We ran HSE06@PBE on Al2InGaTeSe3 (Cm) and found that its computed VBM–CBM gap is 1.59 eV.

When Hf2N4Zr (Fd-3m) is calculated with revPBE, the computed VBM–CBM gap is 0.83 eV.

When Bi2Sb2Se3Te3 (Cm) is calculated with HSE06+D3(BJ), the computed VBM–CBM gap is 0.37 eV.

When Ba2HfO6Zr (P4/mmm) is calculated with HSE06@PBE, the computed VBM–CBM gap is 5.13 eV.

We ran r2SCAN on the (0001) ordered Hf0.25Ti0.75 surface (P63/mmc) (7.0 Å film) and found that its computed VBM–CBM gap is 0.00 eV.

We ran PBE on the (100) surface of Co2Cu (I4/mmm) (6.4 Å film) and found that its computed VBM–CBM gap is 0.00 eV.

We ran PW91 on a film with its surfaces parallel to the (001) planes of AlAs (about 8 Å thick) and found that its computed VBM–CBM gap is 0.00 eV.

When a 2D form of Sb2Se3 (Pnma) (3 layers) is calculated with HSE03, the computed VBM–CBM gap is 1.09 eV. Experiment gives bulk Sb2Se3 (orthorhombic, Pnma) a band gap of 1.2 eV (0 K, approximate).

We ran GW (G0W0 from PBE) on ordered GeTe0.75Se0.25 (R3m) (remark: doubtful: the gap is so narrow that the bands may be crossed or inverted) and found that its computed VBM–CBM gap is 0.11 eV.

We ran RPBE on the (110) Mg2Si surface (Fm-3m) (4.5 Å film) and found that its computed VBM–CBM gap is 0.60 eV. Experiment gives bulk Mg2Si (Fm-3m) a band gap of 0.78 eV (0 K).

We ran HSE06 on a (001) film of Al2Si2O7 (about 9 Å thick (on the ordered crystal's own axes)) and found that its computed VBM–CBM gap is 6.53 eV.

We ran HSE03 on Al12As8PSb3 (Cm) and found that its computed VBM–CBM gap is 1.82 eV.

We ran r2SCAN+SOC on the (110) CuSn4 surface (Ccce) (8.3 Å film) and found that its computed VBM–CBM gap is 0.00 eV.

When the (010) ordered CuCl0.5Br0.5 surface (Pmc21) (13.2 Å film) is calculated with PBEsol, the computed VBM–CBM gap is 1.02 eV.

When a film with its surfaces parallel to the (110) planes of AuPd (about 10 Å thick ({100} on the underlying cubic axes), with Pt for the outermost Au) is calculated with PBE, the computed VBM–CBM gap is 0.00 eV.

We ran PBEsol on the (010) surface of AlTaO4 (Pbcn) (11.3 Å film) and found that its computed VBM–CBM gap is 3.38 eV.

When the (010) AuCu2Sn surface (Cmcm) (9.6 Å film) is calculated with PBE, the computed VBM–CBM gap is 0.00 eV.

When the (100) surface of ZrTiO4 (C2/m) (15.2 Å film) is calculated with revPBE, the computed VBM–CBM gap is 1.93 eV. Experimentally, bulk ZrTiO4 (alloy, Pbcn) has a band gap of 3.65 eV (diffuse reflectance at room temperature).

We ran PBE0@PBE on Cd2STe2Zn (Cm) and found that its computed VBM–CBM gap is 2.08 eV.

We ran non-SCC DFTB+LJ (tight binding) on the (110) c-BN surface (12.7 Å film) and found that its computed VBM–CBM gap is 3.75 eV. In the lab, bulk BN (β, F-43m) shows a band gap of 6.27 eV (indirect).

We ran r2SCAN0 on the (100) trirutile-type Bi2MgO6 surface (7.3 Å film) and found that its computed VBM–CBM gap is 2.96 eV. When bulk Bi2MgO6 (P42/mnm) is measured, the optical gap is 1.8 eV (diffuse reflectance).

When the (0001) Tl surface (P63/mmc) (13.9 Å film) is calculated with PBEsol+SOC, the computed VBM–CBM gap is 0.00 eV. Experiment gives bulk Tl (P63/mmc) a band gap of 0 eV (a metal, no gap).

We ran HSE06+D3(BJ) on the (010) surface of SrCaH4 (Pmc21) (13.9 Å film) and found that its computed VBM–CBM gap is 3.50 eV.

We ran r2SCAN on the (010) orthorhombic PtSi surface (7.2 Å film) and found that its computed VBM–CBM gap is 0.00 eV. In the lab, bulk PtSi (B31, Pnma) shows a band gap of 0 eV (a metal, no gap).